DFT results

Ga2BiP (#122), He in an interstitial position
functional: r2SCAN+rVV10
binding energy Eb of one inserted He atom: -0.70 eV
change in cell volume induced by one extra helium atom: 4.1 Å^3
Δμ_tot of the cell upon incorporation of a single He atom: 0.00 μ_B

In2WO6 (#19), Mg in an interstitial position
functional: r2SCAN, against HSE06's band edges
ionisation energy of the defect's deepest level with respect to the closer band edge: 0.81 eV

Ag4SnTe5 (#87), neutral Ag vacancy
functional: r2SCAN+rVV10
change in net spin moment caused by a single vacancy: 0.00 μ_B

Y2InGaGe (#26)
functional: r2SCAN
total magnetic moment per atom: 0.0 Bohr magnetons per atom

titanium dioxide-II (#60)
functional: r2SCAN
volume per atom: 10 Å³/atom
observed: TiO2 (P42/mnm): volume = 10.41 Å³/atom (diffraction)

ScInTe2 (#166)
functional: r2SCAN+rVV10
calculated bandgap energy: 0.0 eV

Sm2TlTe (#63), neutral Tl vacancy
functional: r2SCAN+rVV10
remark: 4f moments left out
change in net spin moment caused by a single vacancy: 0.00 μ_B

petedunnite (CaZnSi2O6)
functional: r2SCAN
formation energy per atom: -2.9 eV atom⁻¹

K2NiF4-type Rb2NiF4
functional: HSE06
calculated bandgap energy: 6.2 eV

Ce2Ir12Si7 (#174)
functional: r2SCAN
total magnetic moment per atom: 0.0 Bohr magnetons per atom

Th2Cu2Tl (#65), (041) surface plane
functional: r2SCAN
γ_surf: 1.2 J m-2

Ba4Cu (#64)
functional: r2SCAN
modulus of rigidity: 6 GPa
Young's modulus (Y): 16 GPa

Bi7CoAl8(BO3)16 (#5), (100) surface plane
functional: r2SCAN
remark: perhaps lowered by a distortion
γ_surf: 0.9 J m-2

Nb5GaSn2 (#140), (111) surface plane
functional: r2SCAN
γ_surf: 2.0 J m-2

SrCaGe (Pnma)
functional: a search for surface states (r2SCAN)
calculated extent of unoccupied surface states into the band gap: 0.35 eV
calculated in-gap extent of occupied surface states above the bulk VBM: 0.00 eV
calculated portion of the bandgap spanned by surface states: 0.35 eV

Cu2AlBSe4 (I-4)
functional: r2SCAN+rVV10
formation energy of the most stable exchange antisite pair: 0.31 eV

Ta4Nb2W3 (#164), (0001) surface plane
functional: r2SCAN
γ_surf: 3.1 J m-2

AgPtPS2 (#14)
functional: HSE06
total magnetic moment per atom: 0.0 Bohr magnetons per atom

Ti6ON (#163)
functional: r2SCAN
volume per atom: 14 Å³/atom

Nb6IrAu (#200), (211) surface plane
functional: r2SCAN
E_vac − EF: 4.0 eV

MnPt7 (Fm-3m), (331) surface
functional: r2SCAN
γ_surf: 2.0 J m-2

Ga4Sb3As (#215), Ca in an interstitial position
functional: a hydrogen-like model (on r2SCAN+rVV10's band mass)
remark: a hydrogen-like estimate
donor CTL below the CB minimum: 0.01 eV
ionisation energy of the defect's deepest level with respect to the closer band edge: 0.04 eV

Sb2O2Se (Pnnm)
functional: HSE06
volume per atom: 18 Å³/atom

Ag2CdGeTeSe3 (#8), (010) surface plane
functional: r2SCAN
remark: on (010), nearest to Ag and Se
r²SCAN barrier height ΔE‡ for dissociating adsorbed H2: 0.92 eV
energy barrier for dissociating gaseous H2 on the surface (r²SCAN): 0.848 eV
ETS(H2 dissociation, r²SCAN): 0.85 eV